Computed values

With HSE06 hybrid DFT, we obtain for ordered Mo<sub>0.75</sub>W<sub>0.25</sub>O<sub>3</sub> [#1] (ε<sub>biax</sub> = -3% in the (001) plane) a volume per atom of 13.3 Å3/atom.
Calculations on Y<sub>3</sub>Cu<sub>2</sub>Ag [#123] with r2SCAN+D3(BJ)+SOC yield a volume per atom of 21.3 Å3/atom.
With r2SCAN meta-GGA, we obtain for LaZnGa [#46] a volume per atom of 22.5 Å3/atom.
Calculations on InGa<sub>2</sub>AlSb<sub>4</sub> [#111] (ε<sub>biax</sub> = +1% in the (001) plane) with DFT (PBEsol) yield a volume per atom of 30.4 Å3/atom.
Calculations on KLiSnS2 [C2/m] with HSE06 hybrid DFT yield a volume per atom of 27.4 Å3/atom.
Calculations on Ta<sub>2</sub>NbAsP<sub>2</sub> [#38] with DFT (PBEsol) yield a volume per atom of 16.0 Å3/atom.
With HSEsol, we obtain for InAu2Sb [R-3m] (+2.4% uniaxial strain along [1-100]) a volume per atom of 22.1 Å3/atom.
Calculations on Nb<sub>2</sub>C [#164] (under uniaxial strain of -2.4% in the [0001] direction) with DFT (PBEsol) yield a volume per atom of 13.6 Å3/atom.
With MACE-MPA-0 (machine-learned potential), we obtain for BaAlAs2O8 [P-3m1] a volume per atom of 15.7 Å3/atom.
Calculations on Ti<sub>3</sub>C<sub>2</sub> [#166] with r2SCAN+rVV10 yield a volume per atom of 12.0 Å3/atom.
With SevenNet-l3i5 (machine-learned potential), we obtain for KAg2Cl3 [Immm] a volume per atom of 26.8 Å3/atom.
With HSE06 hybrid DFT, we obtain for Ta<sub>4</sub>N<sub>3</sub> [#139] (under uniaxial strain of +0.8% in the [001] direction) a volume per atom of 11.7 Å3/atom.
Calculations on CrIr<sub>5</sub> [#65] with HSE06 hybrid DFT yield a volume per atom of 13.9 Å3/atom.
Calculations on W3Mo3Al2C4 [P3m1] with DFT (PBEsol) yield a volume per atom of 12.2 Å3/atom.
With r2SCAN meta-GGA, we obtain for MgCd<sub>2</sub>Sn<sub>2</sub>Te<sub>5</sub> [#119] a volume per atom of 38.7 Å3/atom.
With DFT (PBEsol), we obtain for Ga<sub>3</sub>Al<sub>2</sub>BAs<sub>6</sub> [#156] (ε<sub>biax</sub> = +0.8% in the (0001) plane) a volume per atom of 21.5 Å3/atom.
With r2SCAN meta-GGA, we obtain for Ta<sub>4</sub>N<sub>2</sub>PAs [#187] a volume per atom of 13.7 Å3/atom.
With PET-OMAD-S (machine-learned potential), we obtain for TiAu4 [I4/mmm] a volume per atom of 17.8 Å3/atom.
Calculations on ordered Mg<sub>0.6</sub>Zn<sub>0.4</sub>S [#119] with DFT-LDA yield a volume per atom of 20.9 Å3/atom.
With DFT (PBEsol), we obtain for HfPdCu<sub>4</sub> [#216] a volume per atom of 13.1 Å3/atom.
With HISS, we obtain for LiHg<sub>2</sub>TlSe<sub>2</sub>S<sub>2</sub> [#5] a volume per atom of 26.0 Å3/atom.
Calculations on hexagonal diamond Si [P63/mmc] with DFT (PBEsol) yield a volume per atom of 20.1 Å3/atom. In the lab, Si (Fd-3m) shows a volume of 20.02 Å³/atom (300 K, diffraction).
With HSE06 hybrid DFT, we obtain for YRh [P63/mmc] a volume per atom of 21.9 Å3/atom. As measured, YRh (Pm-3m) has a volume of 19.77 Å³/atom (diffraction).
Calculations on orthorhombic LaScO<sub>3</sub> [#62] (ε<sub>biax</sub> = +0.8% in the (001) plane) with HSE06 hybrid DFT yield a volume per atom of 13.4 Å3/atom. When unstrained LaScO3 (Pnma) is measured, the volume is 13.31 Å³/atom (diffraction).